First-principles data

Task: estimate the DFT (PBE) result for InBPAs (P3m1) (remark: doubtful: it includes the strain energy of another functional's geometry).
Answer: heat of formation 0.2 eV atom⁻¹

Q: What does DFT (PBE) give for LiBiBr4 (C2/m)?
A: The calculated E_gap is 2.4 eV.

Q: What does DFT (PBEsol) give for CdZn3S2Te2 (Cmm2) ([001] axis strained uniaxially by +1.5%)?
A: The average electron effective mass is 0.10 m0.

Q: What does DFT (r2SCAN) give for NaCuS (P4/nmm) (+2% biaxial strain in the (001) plane)?
A: The lowest zone-center optical phonon frequency (negative if imaginary) is 67.90 cm⁻¹.

Q: What does GW (G0W0 from PBE) give for TiSiO4 (Cmmm)?
A: The calculated E_gap is 2.9 eV.

Task: estimate the DFT (r2SCAN) result for SiO2 (C222_1) (-1% biaxial strain parallel to (001)).
Answer: calculated direct band gap 6.369 eV
In the lab, unstrained SiO2 (P42/mnm) shows an optical gap of 8.75 eV (single crystal, 290 K, optical absorption threshold).

Task: estimate the DFT (PBEsol) result for YAl7N8 (P4/mmm).
Answer: unit cell dimension a 3.015 angstrom, unit-cell parameter c 16.43 angstrom, ρ 4.333 g cm⁻³, average nearest-neighbor distance 1.982 angstrom, distance from aluminum to the closest atom in its first coordination shell 1.954 angstrom and longest Al bond length in the first coordination shell 2.323 angstrom

Task: estimate the DFT (r2SCAN) result for a nanosheet of MgP2SnS6 (in-plane εxx = εyy = +1.6%).
Answer: hole effective mass (harmonic mean over directions) 0.832 m0, E_strain 3.868 meV atom⁻¹ and average in-plane stress (tensile positive) 1.131 N/m

Q: What does SevenNet-0 (machine-learned potential) give for Hf5AlSiC3 (R3m)?
A: The K0 is 160 GPa.

Q: What does CHGNet 0.3.0+D3(BJ) (machine-learned potential) give for monoclinic GaAlO3 (C2/m) (-0.8% uniaxial strain along [100])?
A: The volume is 10 Å³/atom.

Task: estimate the MACE-MPA-0 (machine-learned potential) result for Mg2Bi (Fm-3m).
Answer: heat of formation 0.0 eV atom⁻¹

Q: What does DFT (r2SCAN) give for Ga3N2Sb (P3m1) (remark: doubtful)?
A: The D(E) averaged from about 0.4 eV below to about 0.4 eV above EF is 0.197 states/eV per atom.